Calculated properties

Q: What does PET-MAD-S 1.6 (machine-learned potential) give for ordered CdS0.6Se0.4 in R3m (-0.75% axial strain in the [0001] direction)?
A: The volume is 26.6 Å3/atom.

Q: What does LDA give for Ga5N2As3 in Imm2?
A: The volume is 17.2 Å3/atom.

Task: estimate the PBE result for Ru3Ir in Pmm2.
Answer: volume 13.9 Å3/atom

Task: estimate the MACE-MPA-0 (machine-learned potential) result for MgTiO3 in I4/mcm.
Answer: volume 10.7 Å3/atom
In the lab, MgTiO3 (R-3) shows a volume of 10.26 Å³/atom (diffraction).

Q: What does PBE give for Ta3Al5 in P4/mmm?
A: The volume is 16.4 Å3/atom.

Q: What does PBE+U give for RbLiMnF6 in Imma?
A: The volume is 15.2 Å3/atom.

Q: What does MACE-MPA-0 (machine-learned potential) give for ferroelectric orthorhombic hafnium oxide (under an applied pressure of 8 GPa)?
A: The volume is 10.9 Å3/atom.
In experiments on HfO2 (P21/c) at ambient pressure, the volume is 11.53 Å³/atom (diffraction).

Q: What does PET-OMat-S (machine-learned potential) give for In2BSbAs2 in Imm2?
A: The volume is 25.3 Å3/atom.

Task: estimate the MACE-MPA-0 (machine-learned potential) result for TaMo7 in C2/m.
Answer: volume 16.0 Å3/atom

Task: estimate the LDA result for Fe5Co4Pd in P4/mmm.
Answer: volume 11.0 Å3/atom

Task: estimate the r²SCAN+D3(BJ) result for NbMoReWS8 in Pmm2 (-2% biaxial strain in the (010) plane).
Answer: volume 17.3 Å3/atom

Q: What does PBEsol give for ZnSiSb2 in P3m1?
A: The volume is 27.3 Å3/atom.

Q: What does CHGNet 0.3.0 (machine-learned potential) give for Pb2TiMoO6 in P4/mmm?
A: The volume is 13.3 Å3/atom.

Q: What does PBE give for Y2AlBN4 in Cm?
A: The volume is 13.4 Å3/atom.

Q: What does PBE+D3(BJ) give for HfZr3Se8 in P-3m1 (+0.8% biaxial strain in the (0001) plane)?
A: The volume is 24.7 Å3/atom.

Q: What does PBEsol give for La2BiFeO6 in R-3?
A: The volume is 14.3 Å3/atom.

Q: What does PBE give for In4CN3 in Pm-3m?
A: The volume is 13.6 Å3/atom.

Q: What does PBEsol give for ZrTi3NbN5 in I4mm ((001) in-plane biaxial strain of +2.4%)?
A: The volume is 10.5 Å3/atom.

Task: estimate the PET-OMat-S+D3(BJ) (machine-learned potential) result for chalcopyrite copper indium diselenide in I-42d ((001) in-plane biaxial strain of +0.75%).
Answer: volume 24.4 Å3/atom
As measured, unstrained CuInSe2 (I-42d) has a volume of 24.29 Å³/atom (diffraction).

Task: estimate the PET-MAD-S 1.6 (machine-learned potential) result for Mg2TlAlI8 in Cmmm.
Answer: volume 38.2 Å3/atom

Task: estimate the r2SCAN result for YCd3 in Fm-3m (under an applied pressure of 1 GPa).
Answer: volume 22.3 Å3/atom
In experiments on YCd3 (Fm-3m) at ambient pressure, the volume is 25.45 Å³/atom (diffraction).

Q: What does GFN1-xTB (tight binding) give for NaCl-type copper(I) chloride?
A: The volume is 16.7 Å3/atom.
As measured, CuCl (P63mc) has a volume of 21.25 Å³/atom (diffraction).

Q: What does LDA give for tin nitride in P31c?
A: The volume is 16.6 Å3/atom.

Task: estimate the PET-OMat-S (machine-learned potential) result for ordered Sn0.25Ge0.75S0.25Se0.75 in Pmm2.
Answer: volume 24.2 Å3/atom

Q: What does PBEsol give for platinum monogermanide in F-43m (under an applied pressure of 4 GPa)?
A: The volume is 20.7 Å3/atom.
In experiments on PtGe (Pnma) at ambient pressure, the volume is 16.14 Å³/atom (diffraction).

Q: What does rVV10 give for WPtS4 in P2/m?
A: The volume is 19.7 Å3/atom.

Task: estimate the PET-OMat-S (machine-learned potential) result for WMoN2 in P-3m1.
Answer: volume 10.1 Å3/atom

Q: What does r2SCAN give for LiAuSn2 in P-3m1?
A: The volume is 22.6 Å3/atom.

Q: What does LDA give for K2Sn2CS in P3m1?
A: The volume is 23.3 Å3/atom.

Task: estimate the PBE result for Ca5Mg4Co2 in Pbam.
Answer: volume 26.6 Å3/atom

Q: What does SevenNet-l3i5 (machine-learned potential) give for ZnAl2S4 in I-4?
A: The volume is 21.3 Å3/atom.
Measurements on ZnAl2S4 (Fd-3m) find a volume of 17.88 Å³/atom (diffraction).

Task: estimate the MACE-MPA-0 (machine-learned potential) result for Zn7S4Se3 in R3m (-1.2% biaxial strain in the (0001) plane).
Answer: volume 21.3 Å3/atom